Computed values

chalcopyrite silver gallium ditelluride, -1.5% uniaxial strain along [110] by PBEsol -> calculated smallest direct gap 0.303 eV [lab value: unstrained AgGaTe2 (chalcopyrite, I-42d): band gap = 1.32 eV (300 K)]
ZnCd2BeSe4 [R3m, No. 160], on the lattice of BeCd2ZnS4 by HSE06 -> calculated smallest direct gap 2.217 eV
CaInGaTe2S2 [P1] by TASK -> calculated smallest direct gap 3.182 eV
Zn2Pb3Se5 [R3m, No. 160] by HSE06 -> calculated smallest direct gap 1.304 eV
wurtzite zinc monoxide, +1.6% biaxial strain in the (11-20) plane by HSE06 -> calculated smallest direct gap 2.240 eV [lab value: unstrained ZnO (wurtzite, P63mc): band gap = 3.35 eV (300 K, direct)]
ZnMg3O4 [Cmmm, No. 65], +1% biaxial strain in the (001) plane by HSE06 -> calculated smallest direct gap 5.221 eV
Si2SnGe [Cc, No. 9], +2% uniaxial strain along [001], other dimensions held by r2SCAN -> calculated smallest direct gap 0.772 eV
InCdLiSe3 [Cm, No. 8], +2.4% biaxial strain in the (001) plane by M05-2X -> calculated smallest direct gap 4.191 eV
MgCdZn2Te4 [Amm2] by TASK -> calculated smallest direct gap 2.483 eV
Sn2BiNaO6 [Imm2, No. 44] by PBEsol -> calculated smallest direct gap 2.785 eV
LaLiS2 [I41/amd, No. 141] by mTASK -> calculated smallest direct gap 3.875 eV
AgAuRb2Te2 [C2/m, No. 12] by PBE0 -> calculated smallest direct gap 3.013 eV
Cu2SrO2 [I41/amd, No. 141], -1% uniaxial strain along [001] by HSE06 -> calculated smallest direct gap 3.224 eV [lab value: unstrained Cu2SrO2 (tetragonal, I41/amd): band gap = 3.3 eV (direct)]
stibnite-type bismuth sulphide by LDA -> calculated smallest direct gap 1.274 eV [lab value: Bi2S3 (Pnma): smallest direct gap = 1.7 eV (electrodeposited film)]
NaBiW2O8 (sodium bismuth double tungstate) [I-4, No. 82] by r2SCAN0 -> calculated smallest direct gap 5.873 eV [lab value: NaBiW2O8 (alloy, I41/a): band gap = 3.5 eV (300 K, optical transmission)]
AgYSe2 [C2, No. 5], on the lattice of YAgS2 by PBEsol+SOC -> calculated smallest direct gap 1.740 eV
Ge5Si3 [R3m, No. 160] by HSE06 -> calculated smallest direct gap 1.284 eV
BeCsP [P4/nmm, No. 129] by HSE06 -> calculated smallest direct gap 1.064 eV
GaAl2In3Sb6 [P31m, No. 157], +1.5% biaxial strain in the (0001) plane, other dimensions held by HSE06 -> calculated smallest direct gap 0.617 eV, energy relative to the unstrained cell 5.243 meV/atom, mean in-plane stress, positive in tension 1.692 GPa
PdCa2O4 [Cmmm, No. 65] by CAM-B3LYP -> calculated smallest direct gap 6.184 eV
AgAlSe2 (silver aluminium diselenide) [P3m1, No. 156], +0.75% uniaxial strain along [1-100] by HSE06 -> calculated smallest direct gap 1.987 eV, energy relative to the unstrained cell 0.294 meV/atom, uniaxial stress, positive in tension 0.580 GPa [lab value: unstrained AgAlSe2 (chalcopyrite, I-42d): band gap = 2.55 eV]
LaKO2 [R-3m, No. 166], at 2.5 GPa by PBE0@PBE -> calculated smallest direct gap 6.114 eV
BTe [P-3m1, No. 164] by CAM-B3LYP -> calculated smallest direct gap 6.290 eV
InSr2NaI2Br4 [P1, No. 1], at 0.5 GPa by HSE06 -> calculated smallest direct gap 4.123 eV